DFT results

crystal  space group  system  functional  remark  result  lab value
Mg2H2O3  -  2D sheet, in-plane εxx = εyy = +0.75%  GGA-PBEsol  without LO-TO splitting  highest Γ-point phonon frequency 3836 cm-1  -
Cs2Cu2Cl3Br3  Cm  under uniaxial strain of -0.8% in the [010] direction  SevenNet-0+D3(BJ) (machine-learned potential)  -  atomic volume 27.7 Å³/atom  -
WMoO4  P-42_1m  -  r²SCAN  -  heat of formation -2.09 eV per atom  -
BaBiO2Br  I4mm  -1% uniaxial strain along [110]  PET-OMAD-S (machine-learned potential)  -  strain-induced change in total energy 0.659 meV atom⁻¹; uniaxial normal stress (compression negative) -0.990 GPa  -
OsPAs  Pmn2_1  at p = 4 GPa  GGA-PBE  doubtful  orientationally averaged electronic relative permittivity εr,∞ 19.09; direction-averaged n(0) 4.370  -
MgCd3  Pm-3m  -  PET-MAD-S 1.6 (machine-learned potential)  -  atomic volume 21.1 Å³/atom  MgCd3 (P63/mmc): volume 21.22 Å³/atom (diffraction)
Au2PdAg  F-43m  -  GGA-PBEsol  doubtful: the cell is unstable against strain in DFT  second-order elastic constant C11 143.0 GPa; second-order elastic constant C12 173.4 GPa; second-order elastic constant C44 91.59 GPa  -
CaSnO2  -  2D sheet, in-plane εxx = εyy = +0.8%  HSE06@PBE  -  computed smallest valence-to-conduction band gap at the same k-point 2.728 eV  -
Cd2SnZnO4  P4mm  -  r²SCAN+D3(BJ)  -  atomic volume 14.1 Å³/atom  -
Al3Nb3N8  Pm  -  SevenNet-l3i5 (machine-learned potential)  -  bulk modulus K 117 GPa  -
CdInAlO4  R3m  at 15 GPa  GGA-PBE  -  atomic volume 11.7 Å³/atom  -
Y3GeN3O2  Fmm2  -  CHGNet 0.3.0 (machine-learned potential)  -  atomic volume 13.2 Å³/atom  -
In3AlGa2P3As3  P31c  -  MACE-MPA-0+D3(BJ) (machine-learned potential)  -  Hill shear modulus 28.48 GPa; Young's modulus (Voigt–Reuss–Hill average) 74.85 GPa; highest Gamma-point phonon wavenumber of the calculated cell 365.8 cm-1; ΔE relative to the P31m ordered structure (67% unlike pairs) -0.090 meV atom⁻¹  -
Sn3Ge6Si  R3m  -  GFN1-xTB (tight binding)  -  bulk modulus K 66 GPa  -
K4SnS4  P-43m  under biaxial strain of +1.5% in the (001) plane, other dimensions fixed  RPBE  -  electron band mass 0.44 mₑ  -
SnPb2Ge3  I-4m2  under biaxial strain of +1.5% in the (001) plane, other dimensions fixed  GGA-PBE  -  ⟨dNN⟩ 2.775 Å; shortest center-to-vertex distance in the Pb coordination polyhedron 2.803 Å; longest Pb bond length in the first coordination shell 2.807 Å  -
Sr4RhVO8  P4/mmm  -  r²SCAN  -  net spin moment 0.00 Bohr magnetons per atom  -
ScIn7N8  C2/m  under uniaxial strain of -3% in the [001] direction  GGA-PBE  -  atomic volume 12.7 Å³/atom  -
Cd2C  Fm-3m  -  GGA-PBEsol  -  density of electronic states g(E) within roughly 0.2 eV on either side of the Fermi level 0.132 states/eV per atom; Hill shear modulus 37.54 GPa; Young's modulus (Voigt–Reuss–Hill average) 100.1 GPa; second-order elastic constant C11 196.3 GPa; second-order elastic constant C12 51.66 GPa; second-order elastic constant C44 23.41 GPa  -
TiNbCo4  F-43m  -  GGA-PBE  -  atomic volume 12.5 Å³/atom  -
D022 TaPd3  -  -  PET-OMat-S (machine-learned potential)  -  atomic volume 15.6 Å³/atom  volume 15.01 Å³/atom (diffraction)
Mg2Zn2S3Se  P3m1  under biaxial strain of +2.4% in the (10-10) plane, other dimensions fixed  r²SCAN  -  electron band mass 0.22 mₑ  -
Sc2Ge2Te5  P-3m1  -1.5% biaxial strain in the (0001) plane  rev-vdW-DF2  -  strain-induced change in total energy 3.609 meV atom⁻¹; average in-plane normal stress (+ tensile, − compressive) -1.308 GPa  -
ZrAl2  Fddd  -  GGA-PBEsol  without LO-TO splitting  highest Γ-point phonon frequency 348 cm-1  -
AlGaPAs  Pmc21  -  GGA-PBEsol  doubtful  orientationally averaged electronic relative permittivity εr,∞ 10.27; direction-averaged n(0) 3.204  -
Sn3GeSe4  Pm  -1% biaxial strain parallel to (001)  HSE06@PBE  -  computed smallest valence-to-conduction band gap at the same k-point 1.343 eV  -
MgNiB  P6222  -  GGA-PBE  -  computed band gap on the k-point mesh, which may exceed the true gap (0 if below 0.1 eV) 0.00 eV  -
naquite (iron monosilicide)  -  -  SevenNet-0 (machine-learned potential)  -  lowest zone-centre optic mode frequency (negative when imaginary) 118.2 cm-1  -
Al2NTe  R-3m  -  PET-OMat-S (machine-learned potential)  -  atomic volume 15.7 Å³/atom  -
Cu2CdPbO4  P4mm  -  rev-vdW-DF2  -  density of electronic states g(E) within roughly 0.2 eV on either side of the Fermi level 0.285 states/eV per atom  -
Ba2HfTaO6  P4/mmm  under uniaxial strain of -3.6% in the [001] direction  PET-MAD-S 1.6 (machine-learned potential)  -  atomic volume 13.8 Å³/atom  -
PdAg3  P-6m2  -  GGA-PBEsol  -  density of electronic states g(E) within roughly 0.2 eV on either side of the Fermi level 0.360 states/eV per atom; average Fermi velocity 8.739 10⁵ m/s; Hill shear modulus 43.97 GPa; Young's modulus (Voigt–Reuss–Hill average) 119.1 GPa; second-order elastic constant C11 211.0 GPa; second-order elastic constant C12 117.3 GPa  -